First-principles data

When Zn_{S} (3-fold site) in Sb2AsS2 [C2/m, monoclinic] (with 25% zinc) is calculated with rVV10, the density of states within about 0.4 eV of the Fermi level is 0.094 states/eV per atom.
When Ti3FeIr2(101) [P4/mmm, tetragonal] (slab thickness = 5.6 Å) is calculated with DFT-r2SCAN, the work function is 3.8 eV.
We ran DFT-PBEsol on YZn2Sn2 [Cmcm, orthorhombic] and found that its lattice constant a is 4.321 Å, its lattice constant b is 22.02 Å, its lattice constant c is 4.321 Å, its density is 7.383 g/cm³, its mean distance to the nearest neighbour is 2.830 Å and its shortest distance between two atoms is 2.563 Å.
When MgAg3 [P63/mmc] is calculated with DFT-PBEsol, the volume is 17 Å³ per atom. As measured, MgAg3 (Pm-3m) has a volume of 17.34 Å³/atom (diffraction).